| formula | symmetry | method | volume [Å³/atom] | lab value |
|---|---|---|---|---|
| triclinic Cu₂InBTe₂Se₂ | P1, No. 1 | PET-MAD-S 1.6 (machine-learned potential) | 23.1 | - |
| tetragonal SrLa | P4/nmm, No. 129 | PBEsol | 41.9 | - |
| tetragonal KLi₂F₃ | I4/mmm, No. 139 | PBEsol | 11.5 | - |
| rhombohedral CsLuSSe | R3m, No. 160 | HSE06 | 29.8 | - |
| tetragonal V₅Mo₃ | P4/mmm, No. 123 | HSEsol+SOC | 13.5 | - |
| powellite (CaMoO₄) | - | HSE06 | 13.1 | volume 12.98 Å³/atom (diffraction) |
| trigonal Ca₂SrO₃ | P3̄m1, No. 164 | rigid-ion Morse (force field) | 14.6 | - |
| tetragonal MgMo₂Pt₃ | P4/mmm, No. 123 | r²SCAN | 15.2 | - |